Simulation summary

Experimentally, LaF3 (P-3c1) has a volume of 13.74 Å³/atom (diffraction). With DFT-r2SCAN, we obtain for LaF3 in Pmmn a mean atomic volume of 13 A^3/atom.
Measurements on CuTe2Cl (P21/c) find a volume of 27.39 Å³/atom (diffraction). With DFT-r2SCAN, we obtain for CuTe2Cl in P21/c a mean atomic volume of 29 A^3/atom.
Calculations on LaGaWO6 in P63/m with DFT-r2SCAN yield a mean atomic volume of 13 A^3/atom.
Measurements on GeS2 (I-42d) find a volume of 22.88 Å³/atom (diffraction). With DFT-r2SCAN, we obtain for GeS2 in P3121 a mean atomic volume of 23 A^3/atom.
Calculations on Fe2CoIr3 in Cmmm with DFT-r2SCAN yield a mean atomic volume of 13 A^3/atom.
With DFT-r2SCAN, we obtain for TiNb2Al in P42/mmc a mean atomic volume of 17 A^3/atom.
In the lab, SrNiF6 (R-3m) shows a volume of 12.02 Å³/atom (diffraction). Calculations on SrNiF6 in P42/mcm with DFT-r2SCAN yield a mean atomic volume of 13 A^3/atom.
With DFT-r2SCAN, we obtain for Ti3Nb2Sb in P-1 a mean atomic volume of 18 A^3/atom.